Computed values

PBEsol gives HfNiGe$_2$Si$_2$ [F222] (under 4.5 GPa) a computed electronic band gap of 0.00 eV. LDA gives cubic antiperovskite Ba$_3$NAs a volume per atom of 30.1 Å³/atom. PBE+U predicts that Mn$_5$SbO$_8$ [R$\bar{3}$m] has a magnetization M of 0.29 Bohr magnetons per atom. LDA gives epsilon-tantalum(III) nitride [P$\bar{6}$2m] (under biaxial strain of -1% in the (0001) plane) a density of states within about 0.2 eV of the Fermi energy of 0.092 states/eV per atom, a strain energy E$_s$ of 5.128 meV/atom and an average in-plane stress (tensile positive) of -7.511 GPa. PBE+U predicts that NaZnVO$_4$ [Cmcm] has a volume per atom of 12.6 Å³/atom. GW (G₀W₀@PBE) gives KMgHBr2 [Pmmm] a computed electronic band gap of 6.35 eV. PET-OMat-S+D3(BJ) (machine-learned potential) gives 2H-tungsten(IV) selenide (biaxially strained by +3.6% in the (0001) plane, cell otherwise fixed) (remark: without LO-TO splitting) a highest optical phonon frequency at Γ of 293 cm⁻¹. In the lab, unstrained WSe2 (P63/mmc) shows a highest zone-centre phonon of 310 cm⁻¹ (resonant Raman scattering). HSE06@PBE gives Mo$_2$SeTe$_3$ [P3m1] a computed electronic band gap of 1.01 eV. r2SCAN gives TiN (titanium(III) nitride) (cell parameters taken from ZrN) a density of states within about 0.2 eV of the Fermi energy of 0.597 states/eV per atom, an average v$_F$ of 5.394 10⁵ m/s, a Hill-averaged shear modulus G$_H$ of 83.33 GPa, a Young's modulus (Voigt–Reuss–Hill average) of 189.8 GPa, a C11 of 143.3 GPa and a C12 of 59.67 GPa. When unstrained TiN (NaCl type, Fm-3m) is measured, the Young's modulus is 390 GPa. When unstrained TiN (cubic, Fm-3m) is measured, the shear modulus is 192 GPa. PBE predicts that WMo$_3$N$_4$ [P$\bar{3}$m1] (remark: doubtful: it includes the strain energy of another functional's geometry) has a ΔE$_f$ of -0.34 eV per atom. r2SCAN gives Co$_2$ZrSi$_2$ [I4/mmm] (under biaxial strain of -1.5% in the (001) plane) (remark: doubtful: it includes the strain energy of another functional's geometry) a strain energy E$_s$ of 11.70 meV/atom. AM05 gives CuS (copper(II) sulphide) [Fm$\bar{3}$m] a density of states within about 0.2 eV of the Fermi energy of 0.499 states/eV per atom and an average v$_F$ of 7.887 10⁵ m/s.